First-principles data

In3Al4NAs6 (R3m)
functional: PBEsol
volume: 23.2 Å³/atom

Hf2TiSiO8 (I-4m2)
functional: PBEsol
volume: 11.3 Å³/atom

Ag5CuSn2 (Pmm2, #25), (100) plane strained biaxially by -1%
functional: PBEsol
volume: 17.3 Å³/atom

alpha-SiZr, (001) plane strained biaxially by +3%
functional: PBEsol
volume: 18.1 Å³/atom
experimental value: unstrained SiZr (Pnma): volume 17.41 Å³/atom (diffraction)

Sn2HfGeN4 (Cm)
functional: PET-OMat-S (machine-learned potential)
volume: 15.9 Å³/atom

BrCs3I2 (C2/m, #12), under an applied pressure of 6 GPa
functional: PET-OMAD-S (machine-learned potential)
volume: 33.9 Å³/atom

B3 BeSe, under uniaxial strain of -3.6% in the [111] direction
functional: PET-MAD-S 1.6+D3(BJ) (machine-learned potential)
volume: 16.5 Å³/atom

ordered Sn0.125Si0.875 (P-43m, #215)
functional: GFN1-xTB (tight binding)
volume: 23.0 Å³/atom

AgAsSe2 (R-3m, #166)
functional: LDA
volume: 20.3 Å³/atom
experimental value: volume 22.54 Å³/atom (diffraction)

Al8Mn4Sc (I4/mmm, #139), under uniaxial strain of +1.5% in the [100] direction
functional: PBEsol
volume: 14.1 Å³/atom
experimental value: unstrained Al8Mn4Sc (I4/mmm): volume 14.99 Å³/atom (diffraction)

MoReS2Se2 (P3m1, #156), under an applied pressure of 3 GPa
functional: PBE+D3(BJ)
volume: 17.2 Å³/atom

Al7PAs6 (R3)
functional: PBEsol
volume: 22.5 Å³/atom

Hf2O8TaW (Cmmm, #65), (001) plane strained biaxially by -1%
functional: LDA
volume: 11.6 Å³/atom

CaCdSb (P-62m, #189)
functional: PET-OMat-S (machine-learned potential)
volume: 28.5 Å³/atom

AsCu2Mn2Pb (P4mm, #99)
functional: SevenNet-l3i5 (machine-learned potential)
volume: 16.1 Å³/atom

ordered Sn0.5Si0.5O2 (Cmmm, #65), (100) plane strained biaxially by -4.5%
functional: rigid-ion Morse (force field)
volume: 9.6 Å³/atom